Simulation summary

r²SCAN run on rhombohedral Ti8C5(01-12) surface (space group R-3m, no. 166) finished: adsorption energy of H by r2SCAN = -1.269 eV
r2SCAN+rVV10 run on hcp elemental iron, no spin finished: volume = 10 Å³ per atom; vs measured: Fe (Im-3m): volume = 11.77 Å³/atom (300 K, diffraction)
r2SCAN+DMFT at 600 K with a fixed double counting, paramagnetic run on CsCl-type MnRh, double counting: fixed, kelvin: 600 finished: paramagnet's gap by DMFT = 0.0 eV, paramagnet's largest lasting local moment along one axis by DMFT = 3.78 μB, largest instantaneous local moment along one axis by DMFT = 3.92 μB
HSEsol run on monoclinic MgCd2Te3 (space group Cc, no. 9) finished: magnetic moment = 0.0 μB per atom
GW (G₀W₀@r2SCAN) run on trigonal barium niobium gallium silicate (space group P321, no. 150), start: r²SCAN finished: calculated band gap = 6.0 eV
the study of adsorption in HSE06 (starting from r2SCAN+rVV10's structures) run on tetragonal Sr4Bi2O(110) surface (space group I4mm, no. 107) (remark: at this coverage) finished: adsorption energy of H by HSE06 = 0.47 eV
r2SCAN+D4 run on orthorhombic NbTe5 (space group Cmcm, no. 63) finished: volume = 33 Å³ per atom
the study of a defect in DD-RSH-CAM (with r2SCAN's lattice and size correction) run on alpha-cristobalite SiO2 (space group P41212), interstitial Na finished: defect's donor level by DD-RSH-CAM, below the conduction-band bottom = 1.06 eV, defect's deepest level by DD-RSH-CAM, from the nearer band edge = 1.06 eV
r²SCAN run on rhombohedral Sr6HoSc(BO3)6 (space group R-3, no. 148) finished: volume = 13 Å³ per atom
r²SCAN run on Hf5TiN5 (space group C2/m) finished: bulk modulus = 247 GPa
a search for surface states (r2SCAN) run on triclinic Cu2InGaSeS3 (space group P1, no. 1) (remark: may differ on a face or cut of like energy) finished: calculated reach of empty surface states into the gap = 0.00 eV, calculated reach of filled surface states into the gap = 0.00 eV, calculated part of the gap that surface states fill = 0.00 eV
r2SCAN+U run on triclinic TiV2O4(11-2) surface (space group P-1, no. 2), on: anion finished: adsorption energy of H on an anion = 0.27 eV
optB86b-vdW run on ilmenite-type ZnGeO3 (space group R-3) finished: density = 6.14 g/cm³, energy above competing phases = 14 meV/atom
r²SCAN run on Zr6ON (space group R-3), (2-1-16) surface finished: surface energy = 2.0 J/m²
r²SCAN run on W3CoB3 (space group Cmcm), (130) surface finished: adsorption energy of O by r2SCAN = -1.739 eV
r²SCAN run on TbNb2N4 (space group Cmcm), (130) surface finished: work function = 2.7 eV
r²SCAN run on orthorhombic iridium diboride (space group Pmmn, no. 59) finished: formation energy = -0.1 eV per atom
r²SCAN run on NaMn2N3 (space group Cmc21) finished: bulk modulus = 121 GPa
r2SCAN+rVV10 run on cubic Sc6Mg2C (space group Fm-3m, no. 225) finished: density = 2.80 g/cm³, energy above competing phases = 2 meV/atom, cohesive energy = 4.30 eV/atom, states at Fermi level = 0.89 per eV per atom
r²SCAN run on hexagonal lutetium disilicide (space group P6/mmm, no. 191) finished: magnetic moment = 0.0 μB per atom
r2SCAN+rVV10 run on rhombohedral KSbTe2 (space group R-3m, no. 166) finished: calculated band gap = 1.0 eV
r2SCAN+rVV10 run on GaAlN2 (space group Pna21) finished: bulk modulus = 207 GPa
r²SCAN run on orthorhombic rhodium diselenide (space group Pnma, no. 62) finished: formation energy = -0.5 eV per atom
r²SCAN run on monoclinic Sc4N2S3 (space group C2/m, no. 12) finished: bulk modulus = 100 GPa
r²SCAN run on hexagonal Ti2CSe(0001) surface (space group P63/mmc, no. 194) (remark: on (0001), next to Ti) finished: barrier to splitting adsorbed H2 in r2SCAN = 0.16 eV, transition-state energy for splitting H2 in r2SCAN = -0.10 eV
GGA-PBEsol run on orthorhombic Hf4BN2(001) surface (space group Cmcm, no. 63) finished: surface energy = 2.4 J/m²
r2SCAN+U+rVV10 run on black dioptase (copper(II) metasilicate) (space group R-3, no. 148) finished: magnetic moment = 0.0 μB per atom
r2SCAN+rVV10 run on Ag4Sn3Se8 (space group R-3m), (10-11) surface finished: work function = 4.9 eV
r²SCAN run on hexagonal HfMn6Ge6 (space group P6/mmm, no. 191) finished: formation energy = -0.3 eV per atom
r2SCAN+rVV10 run on rhombohedral InSnSe (space group R-3m, no. 166) finished: volume = 32 Å³ per atom
r²SCAN run on rhombohedral Cd5SeS4 (space group R3m, no. 160) finished: volume = 26 Å³ per atom
r²SCAN run on orthorhombic La2AgSe(101) surface (space group Cmcm, no. 63) finished: work function = 2.8 eV